Simulation summary

crystal & symmetry & system & method & remark & result & experiment \\
\hline
cubic elpasolite Rb$_2$KVF$_6$ & - & ε = -3.6% along [111], all other strain components zero & DFT-PBEsol & - & near-Fermi-level density of states (DOS, window half-width ≈ 0.2 eV) 0.750 states/eV per atom; spin polarisation in the vicinity of the Fermi level 100 %; largest atomic spin magnetic moment 1.838 Bohr magnetons; strain energy per atom 4.954 meV per atom; uniaxial stress (tension positive) -2.189 GPa & - \\
CoNiSi$_4$ & P4/mmm & biaxially strained by +2% in the (001) plane & MACE-MPA-0 (machine-learned potential) & - & volume per atom 13 Å³ per atom & - \\
Ag & - & - & GFN1-xTB (tight binding) & - & volume per atom 19 Å³ per atom & volume = 16.87 Å³/atom (diffraction) \\
TaNbN$_2$ & P4/mmm & - & DFT-PBEsol & - & volume per atom 10 Å³ per atom & - \\
InI & - & 2D form & HSE06@PBE & - & calculated energy gap 2.7 eV & - \\
Ni$_2$RuGe & Fm$\bar{3}$m & - & MS2 & doubtful & spin polarisation in the vicinity of the Fermi level -37.26 %; largest atomic spin magnetic moment 0.534 Bohr magnetons & - \\
Fe$_2$Co$_3$ & I4/mmm & - & DFT-PBEsol & - & near-Fermi-level density of states (DOS, window half-width ≈ 0.2 eV) 0.738 states/eV per atom; spin polarisation in the vicinity of the Fermi level -60.39 %; largest atomic spin magnetic moment 2.764 Bohr magnetons & - \\
LiZn$_3$SbO$_6$ & R$\bar{3}$c & - & MACE-MPA-0 (machine-learned potential) & - & elastic stiffness coefficient c$_{44}$ 48.51 GPa & - \\
MgZnSn$_2$O$_6$ & R3 & - & DFT-PBEsol & - & calculated energy gap 1.8 eV & - \\
alpha-AlF$_3$ & R$\bar{3}$c & lattice parameters set to GaF$_3$ values & DFT-PBEsol & - & compression modulus 22 GPa & unstrained AlF3 (R-3c): bulk modulus = 53.06 GPa (powder, 295 K, diamond-anvil X-ray diffraction) \\
Cs$_2$NaCoF$_6$ & Fm$\bar{3}$m & -0.5% uniaxial deformation along [111] & DFT-PBEsol & - & net magnetic moment μ 0.4 μ_B/atom & - \\
MoWN2 & Imm2 & - & DFT-PBE & - & volume per atom 10 Å³ per atom & - \\